{"formula": "orthorhombic Cu2HoLiCl6", "sg": "Pmn21", "xc": "hybrid DFT (HSE06)", "remark": "4f levels left out", "computed smallest valence-to-conduction band separation at the same k-point [eV]": 4.54}
{"formula": "cubic Be3Ir", "sg": "Pm-3m", "xc": "DFT (r2SCAN)", "heat of formation [eV/atom]": -0.4}
{"formula": "monoclinic Y4C4I3", "sg": "C2/m", "xc": "r²SCAN+rVV10", "heat of formation [eV/atom]": -0.9}
{"formula": "rutile GeO2", "sg": "P42/mnm", "xc": "DFT (r2SCAN)", "remark": "without LO-TO splitting", "highest-frequency Γ mode without LO–TO splitting [cm⁻¹]": 843, "expt.": "highest zone-centre phonon = 870 cm⁻¹ (rutile, single crystal, nonpolarized backscattering Raman)"}
{"formula": "hexagonal HfSc2As2Te", "sg": "P63/mmc", "xc": "DFT (r2SCAN)", "net spin moment [μB/atom]": 0.0}
{"formula": "tetragonal Rb2LiH6B", "sg": "P-4m2", "xc": "DFT (r2SCAN)", "average volume per atom [Å³/atom]": 15}
{"formula": "orthorhombic InFeN2", "sg": "Pna21", "xc": "DFT (r2SCAN)", "DOS effective mass of electrons mde [m_0]": 0.69, "lightest principal electron mass [m_0]": 0.63, "electron effective mass in the heaviest direction [m_0]": 0.77, "energy of the next band above the CBM at the same k-point, relative to the CBM [eV]": 0.73, "DOS effective mass md* for holes [m_0]": 1.10, "mh* along the lightest direction [m_0]": 0.78}
{"formula": "orthorhombic PdNiLu2", "sg": "Pmma", "xc": "DFT-PBEsol", "net spin moment [μB/atom]": 0.0}